Crystal; Space group; Case; Theory; Remark; ω_max(Γ) [1/cm]; expt.
NiAu2CuSn2; Immm; +0.75% uniaxial strain along [001]; DFT (PBEsol); without LO-TO splitting; 192; -
MnZn12; Im-3; -; DFT (r2SCAN); "doubtful; without LO-TO splitting"; 235; -
CuInTe2; I-42d; -1.5% (110) biaxial strain, out-of-plane dimension fixed; DFT (PBEsol); without LO-TO splitting; 194; -
MnBeZn2O4; I-42m; -2.4% uniaxial strain along [110]; DFT (r2SCAN); without LO-TO splitting; 675; -
1T-VSe2; P-3m1; +0.8% biaxial strain in the (0001) plane; HSE06+D3(BJ); without LO-TO splitting; 349; -
Ag8Al; I4/mmm; +3% isotropic strain within the (110) plane; DFT (PBEsol); without LO-TO splitting; 206; -
VTl2F4; I4/mmm; +2.4% (001) biaxial strain, out-of-plane dimension fixed; DFT (PBEsol); without LO-TO splitting; 399; -
HfO2; C2/m; -; DFT (PBEsol); "doubtful: two programs disagree under PBEsol; without LO-TO splitting"; 848; HfO2 (monoclinic, P21/c): highest zone-centre phonon = 774 cm⁻¹ (highest Raman-active mode, Raman spectroscopy)
BeAl2Te3Se; P1; +3% [100] uniaxial strain; DFT (PBEsol); without LO-TO splitting; 464; -
InAl2AsP2; P3m1; -; PET-MAD-S 1.6 (machine-learned potential); without LO-TO splitting; 432; -
β-HgS; F-43m; -0.5% [001] uniaxial strain; PBEsol+D3; "doubtful: the differences between the cells may be largely numerical noise or rounding; without LO-TO splitting"; 216; HgS (F-43m): highest zone-centre phonon = 177 cm⁻¹ (film, optical spectra)
VMo2CrO6; R3; at 6 GPa; DFT (r2SCAN); without LO-TO splitting; 704; -
LuTaO4; Cmc21; -; DFT (PBEsol); without LO-TO splitting; 911; -
CsLiHfF6; P312; -; DFT (r2SCAN); without LO-TO splitting; 588; -
ordered In0.5Al0.5P; I-42d; +3% isotropic strain within the (001) plane; PET-OMat-S (machine-learned potential); without LO-TO splitting; 407; -
BaIrSiO6; P312; +2% uniaxial strain along [11-20]; DFT (PBEsol); "doubtful; without LO-TO splitting"; 733; -